Simulation summary

LiSc2Te4 (R-3m) by DFT (r2SCAN) → atomic volume 28.6 Å³ per atom
Zn5SbO7F (Imm2) by hybrid DFT (HSE06) → atomic volume 11.4 Å³ per atom
wurtzite CdS (P63mc) by r2SCAN+rVV10 → atomic volume 25.0 Å³ per atom [measured: volume 25.12 Å³/atom (diffraction)]
Lu5Ge3 (Pnma) by DFT (r2SCAN) → atomic volume 23.3 Å³ per atom
Re9Al8Si10 (P4/nmm) by DFT (r2SCAN) → atomic volume 13.4 Å³ per atom
Ni10Co5O16 (R-3m) by r2SCAN+U → atomic volume 9.4 Å³ per atom
Hf2Sn (P63/mmc) by DFT (r2SCAN) → atomic volume 21.3 Å³ per atom
Na2MgSnSe4 (P4/nbm) by r2SCAN+rVV10 → atomic volume 24.4 Å³ per atom
CrTa5Te4 (Cmmm) by r2SCAN+rVV10 → atomic volume 21.7 Å³ per atom
LiCuGaAlS4 (I-4) by DFT (r2SCAN) → atomic volume 19.1 Å³ per atom
Mg12Cu2Zn7 (P-3) by DFT (r2SCAN) → atomic volume 17.7 Å³ per atom
LiCd2InSe2S2 (Pmc21) by r2SCAN+rVV10 → atomic volume 25.4 Å³ per atom
Sc2CoRu2Si (Cmcm) by DFT (PBEsol) → atomic volume 14.7 Å³ per atom
CoReN2 (P-6m2) by DFT (r2SCAN) → atomic volume 10.8 Å³ per atom
SnNb7S16 (Pmma) by r2SCAN+rVV10 → atomic volume 20.0 Å³ per atom
Li2AuAl (F-43m) by DFT (r2SCAN) → atomic volume 14.7 Å³ per atom
Cu3TiTa3O11 (R-3c) by r2SCAN+U → atomic volume 11.4 Å³ per atom
BaCa3Te4O16 (P2) by DFT (r2SCAN) → atomic volume 14.7 Å³ per atom
WMn3B4 (Pm) by DFT (r2SCAN) → atomic volume 9.1 Å³ per atom
CrVO4-type TlPO4 by r2SCAN+rVV10 → atomic volume 12.9 Å³ per atom [measured: volume 12.73 Å³/atom (diffraction)]
ZrO2 (P-3m1) by r2SCAN+rVV10 → atomic volume 14.0 Å³ per atom [measured: ZrO2 (P21/c): volume 11.70 Å³/atom (diffraction)]
In2(CN2)3 (P-31c) by DFT (r2SCAN) → atomic volume 11.5 Å³ per atom
Ir2TaGa (Fm-3m) by DFT (r2SCAN) → atomic volume 15.4 Å³ per atom
MgTaOsIr (F-43m) by DFT (r2SCAN) → atomic volume 15.3 Å³ per atom